DFT results

According to DFT-r2SCAN, In2AlP2As in Imm2, orthorhombic (keeping the In2GaP2As lattice) has a computed band gap of 1.50 eV. According to SevenNet-0 (machine-learned potential), Cu2NiSn in Amm2, orthorhombic (-1% (001) biaxial strain) has a strain energy per atom of 1.210 meV atom⁻¹ and a mean in-plane normal stress in the tension-positive convention of -1.390 GPa. According to PET-MAD-S 1.6 (machine-learned potential), Mg3S2Se in P-3m1, trigonal (-1% (11-20) biaxial strain) has a volume of 18.3 Å³ per atom. At the DFT-PBEsol level, HfSnS4 in Cmmm, orthorhombic (uniaxial strain ∥ [100]: +0.75%) shows a DOS within ~0.2 eV of E_F of 0.075 states/eV per atom, a strain energy per atom of 0.601 meV atom⁻¹ and a uniaxial tensile stress (negative in compression) of 1.261 GPa. According to SCAN, CoPt in Pm-3m, cubic has a total magnetic moment per atom of 1.21 μB per atom. As measured, CoPt (tetragonal, P4/mmm) has a saturation moment per atom of 1.18 μB (low temperature). According to vdW-DF-C09, FeNi2O3 in P-3m1 (+1.6% biaxial strain in the (10-10) plane) (remark: not the ground state) has a DOS within ~0.2 eV of E_F of 1.004 states/eV per atom, an electron spin polarization in an energy window around E_F of -35.68 %, a largest local magnetic moment (spin contribution) of 3.531 μB, a strain energy per atom of 2.153 meV atom⁻¹ and a mean in-plane normal stress in the tension-positive convention of 2.618 GPa. According to DFT-r2SCAN, InGaAl2As2Sb2 in Pm (+2.4% biaxial strain in the (001) plane, other dimensions held) has an average nearest-neighbor distance of 2.596 Å, a d_min(Al–first shell) of 2.510 Å and a distance from Al to its farthest first-shell neighbor of 2.671 Å. According to DFT (LDA), CaV2O6 in C2/m, monoclinic (at 6 GPa) (remark: doubtful) has an average electron effective mass of 1.46 m_e. According to revPBE, ZrN in Fm-3m, cubic (keeping the NbN lattice) (remark: doubtful) has an average v_F of 11.03 10⁵ m/s. At the DFT-PBE level, MnFePtNi9 in P4mm, tetragonal (-2.4% (110) biaxial strain, out-of-plane dimension fixed) shows a DOS within ~0.4 eV of E_F of 1.097 states/eV per atom, an electron spin polarization in an energy window around E_F of -30.24 % and a largest local magnetic moment (spin contribution) of 3.064 μB. At the DFT-PBE level, In5P3As2 in Cm, monoclinic (uniaxial strain ∥ [001]: -1.5%) shows a strain energy per atom of 1.756 meV atom⁻¹ and a uniaxial tensile stress (negative in compression) of -1.365 GPa. According to PBE+D3(BJ), AlN (at 9 GPa) has a computed band gap of 4.51 eV. In experiments on AlN (wurtzite, P63mc) at ambient pressure, the band gap is 6.1 eV (0 K). According to MACE-MPA-0 (machine-learned potential), an isolated sheet of SnGeSe2 (+2% uniaxial strain along the shortest lattice vector, other dimensions fixed) (remark: without LO-TO splitting) has a top zone-centre optical mode of 217 cm-1. According to HSE06@PBE, SnGeN2 in Ima2 has a computed band gap of 1.12 eV. At the DFT-PBE level, Ga3AlO6 in R3, rhombohedral (+3% (0001) biaxial strain) shows an average electron effective mass of 0.23 m_e. According to DFT-PBE, YAlO3 in R32, rhombohedral has a computed band gap of 4.26 eV. According to r²SCAN+D3(BJ), anti-CdCl2-type Cs2O in R-3m, rhombohedral (-1.2% (0001) biaxial strain) has a volume of 32.4 Å³ per atom. Experiment gives unstrained Cs2O (R-3m) a volume of 33.10 Å³/atom (diffraction). At the DFT-PBE level, BaSrRu2O6 in Amm2, orthorhombic (+1.2% (001) biaxial strain) shows a DOS within ~0.2 eV of E_F of 0.633 states/eV per atom. According to DFT (LDA), Fe3CoPt8 in P2/m (remark: not the ground state) has a total magnetic moment per atom of 1.09 μB per atom. At the PBE+D3 level, PbSnO2 in P4mm (-2% uniaxial strain along [001]) (remark: without LO-TO splitting) shows a top zone-centre optical mode of 428 cm-1. At the SevenNet-0+D3(BJ) (machine-learned potential) level, W4Se5Te3 in Cm, monoclinic shows a bulk modulus of 57 GPa. According to WC, ScIn2GaN4 in P3m1, trigonal (-1.2% (0001) biaxial strain) has a computed band gap of 0.84 eV. At the MACE-MPA-0 (machine-learned potential) level, In2GaAlO6 in Cm shows a volume of 12.3 Å³ per atom. At the DFT (LDA) level, NiAuAg6In4 in Cm, monoclinic (+2% (010) biaxial strain) shows a DOS within ~0.4 eV of E_F of 0.368 states/eV per atom. According to DFT-PBE, HfZrO4 in P-4m2, tetragonal (+1% (001) biaxial strain) has a lowest zone-center optical phonon frequency (negative if imaginary) of 33.99 cm-1. At the GFN1-xTB (tight binding) level, InP (strained +3.6% in shear between [110] and [001]) shows a strain energy per atom of 3.605 meV atom⁻¹ and a σ_shear of 1.210 GPa. At the DFT-PBEsol level, C15 ZrV2 in Fd-3m (-1.2% biaxial strain in the (001) plane) shows a DOS within ~0.2 eV of E_F of 1.844 states/eV per atom, a strain energy per atom of 1.356 meV atom⁻¹ and a mean in-plane normal stress in the tension-positive convention of -1.019 GPa. At the DFT-PBEsol level, Mn3NiN in P4/mmm, tetragonal (uniaxial strain ∥ [110]: +0.5%) shows a DOS within ~0.2 eV of E_F of 0.938 states/eV per atom, an electron spin polarization in an energy window around E_F of 49.31 %, a largest local magnetic moment (spin contribution) of 2.734 μB and a strain energy per atom of 0.228 meV atom⁻¹. At the DFT-PBE level, K2TaNbO6 in R3m, rhombohedral shows a computed band gap of 1.95 eV. In the lab, KTa0.5Nb0.5O3 (alloy) shows a band gap of 3.6 eV. According to DFT-PBE, Hf5Zr2N7 in C2/m, monoclinic (+2% (010) biaxial strain, out-of-plane dimension fixed) has an average nearest-neighbor distance of 2.288 Å, a d_min(Hf–first shell) of 2.266 Å and a distance from Hf to its farthest first-shell neighbor of 2.347 Å. According to PBE+D3(BJ), PbHgI4 in R-3m, rhombohedral (remark: without LO-TO splitting) has a top zone-centre optical mode of 128 cm-1. At the DFT-PBEsol level, monoclinic LiVO3 in C2/c (-3% uniaxial strain along [001]) shows a cell length a of 10.28 Å, a b-axis lattice constant of 8.424 Å, a c-axis lattice parameter of 5.651 Å, a crystallographic density D_x of 3.085 g/cc, an average nearest-neighbor distance of 1.739 Å and a d_min(Li–first shell) of 1.975 Å. When LiVO3 (C2/c) is measured, a = 10.155, b = 8.421, c = 5.881 Å (powder XRD, on the paper's own axes). When unstrained LiVO3 (monoclinic, C2/c) is measured, the density is 3.0005 g/cm³.